Simulation summary

r2SCAN meta-GGA predicts that CV2 (P-3m1) (+1% uniaxial strain along [0001]) has an a-axis lattice constant of 2.872 Å, a length of lattice vector c of 4.547 Å, a D_calc of 5.823 g/cm³, a mean distance to the closest neighbouring atom of 2.019 Å, a minimum first-shell distance around V of 2.019 Å and a maximum distance from V to its first-shell neighbors of 2.019 Å. Measurements on unstrained CV2 (Mo2C type, P-3m1) find a = 2.9, c = 4.587 Å and a density of 5.75 g/cm³ (x-ray).

DFT (PBEsol) gives In2SnI4 (C2/m) an a-axis lattice constant of 16.83 Å, a length of lattice vector b of 4.489 Å, a length of lattice vector c of 9.068 Å, a mean distance to the closest neighbouring atom of 3.187 Å, a lattice angle β of the conventional cell of 119.0 deg and a minimum first-shell distance around I of 3.139 Å.

r2SCAN meta-GGA predicts that CsRbCa2AsSb (P4mm) has an a-axis lattice constant of 5.275 Å, a length of lattice vector c of 8.479 Å, a D_calc of 3.485 g/cm³ and a mean distance to the closest neighbouring atom of 3.292 Å.

r2SCAN meta-GGA gives Ca4La4IrRu (I4/mmm) (+1% biaxial strain in the (001) plane) an a-axis lattice constant of 7.941 Å, a length of lattice vector c of 11.75 Å, a D_calc of 4.524 g/cm³, a mean distance to the closest neighbouring atom of 3.048 Å, a minimum first-shell distance around Ru of 2.772 Å and a maximum distance from Ru to its first-shell neighbors of 2.958 Å.

HSE06 hybrid DFT predicts that CaIn2SnO6 (R3) has an a-axis lattice constant of 5.519 Å, a length of lattice vector c of 14.74 Å, a D_calc of 6.205 g/cm³, a mean distance to the closest neighbouring atom of 2.106 Å, a minimum first-shell distance around Ca of 2.259 Å and a maximum distance from Ca to its first-shell neighbors of 2.447 Å.

r2SCAN meta-GGA gives Hf3ZrC2S2 (P3m1) an a-axis lattice constant of 3.390 Å, a length of lattice vector c of 12.07 Å, a D_calc of 9.881 g/cm³ and a mean distance to the closest neighbouring atom of 2.384 Å.

r2SCAN meta-GGA predicts that Al3As2Sb (Imm2) (+1.5% biaxial strain in the (010) plane) has an a-axis lattice constant of 4.195 Å, a length of lattice vector b of 12.30 Å, a length of lattice vector c of 5.927 Å, a D_calc of 3.829 g/cm³, a mean distance to the closest neighbouring atom of 2.505 Å and a minimum first-shell distance around Sb of 2.653 Å.

r2SCAN meta-GGA predicts that hexagonal close-packed ruthenium (+1.5% uniaxial strain along [11-20]) has an a-axis lattice constant of 2.704 Å, a length of lattice vector c of 4.254 Å, a D_calc of 12.34 g/cm³, a mean distance to the closest neighbouring atom of 2.638 Å, a minimum first-shell distance around Ru of 2.638 Å and a maximum distance from Ru to its first-shell neighbors of 2.742 Å. When unstrained Ru (hcp, P63/mmc) is measured, a = 2.699, c = 4.273 Å and the density is 12.1 g/cm³.

r2SCAN meta-GGA predicts that Ca2Rh3Zn (R-3m) has an a-axis lattice constant of 5.432 Å, a length of lattice vector c of 12.42 Å, a D_calc of 7.131 g/cm³ and a mean distance to the closest neighbouring atom of 2.739 Å.

r2SCAN+D3(BJ) predicts that ZnGeN2 (R3m) has an a-axis lattice constant of 3.173 Å, a length of lattice vector c of 15.77 Å, a D_calc of 6.017 g/cm³ and a mean distance to the closest neighbouring atom of 1.866 Å.

r2SCAN meta-GGA predicts that MgInAlO4 (R3m) has an a-axis lattice constant of 3.280 Å, a length of lattice vector c of 25.11 Å, a D_calc of 4.900 g/cm³, a mean distance to the closest neighbouring atom of 1.939 Å, a minimum first-shell distance around Al of 1.851 Å and a maximum distance from Al to its first-shell neighbors of 1.894 Å.

r2SCAN meta-GGA gives chromium tetraboride (CrB4) (Immm) (+1.6% biaxial strain in the (001) plane) an a-axis lattice constant of 2.894 Å, a length of lattice vector b of 4.808 Å, a length of lattice vector c of 5.446 Å, a D_calc of 4.174 g/cm³, a mean distance to the closest neighbouring atom of 1.800 Å and a minimum first-shell distance around B of 1.728 Å. In experiments on CrB4 (Immm), a = 2.866, b = 4.744, c = 5.477 Å (diffraction, on the paper's own axes). In experiments on unstrained CrB4 (Pnnm), the density is 4.25 g/cm³ (theoretical density).

r2SCAN meta-GGA predicts that FeNi4 (Immm) (+3% biaxial strain in the (100) plane) has an a-axis lattice constant of 2.436 Å, a length of lattice vector b of 3.606 Å, a length of lattice vector c of 12.80 Å, a D_calc of 8.582 g/cm³, a mean distance to the closest neighbouring atom of 2.436 Å and a minimum first-shell distance around Ni of 2.436 Å. Measurements on unstrained Fe0.2Ni0.8 (alloy, fcc, Fm-3m) find a density of 8.65 g/cm³ (298 K).

HSE06+D3 gives AuS2Br (C2221) an a-axis lattice constant of 8.380 Å, a length of lattice vector b of 11.62 Å, a length of lattice vector c of 4.436 Å, a D_calc of 5.245 g/cm³ and a mean distance to the closest neighbouring atom of 2.191 Å.

r2SCAN meta-GGA gives ordered Mg0.5Zn0.5O (P4/nmm) an a-axis lattice constant of 2.999 Å, a length of lattice vector c of 8.475 Å, a D_calc of 5.303 g/cm³, a mean distance to the closest neighbouring atom of 2.101 Å, a minimum first-shell distance around O of 2.094 Å and a maximum distance from O to its first-shell neighbors of 2.145 Å.

r2SCAN meta-GGA predicts that W2N (P63/mmc) has an a-axis lattice constant of 2.851 Å, a length of lattice vector c of 10.32 Å, a D_calc of 17.44 g/cm³, a mean distance to the closest neighbouring atom of 2.179 Å, a minimum first-shell distance around N of 2.179 Å and a maximum distance from N to its first-shell neighbors of 2.179 Å. As measured, W2N (cubic, Fm-3m) has a density of 17.7 g/cm³.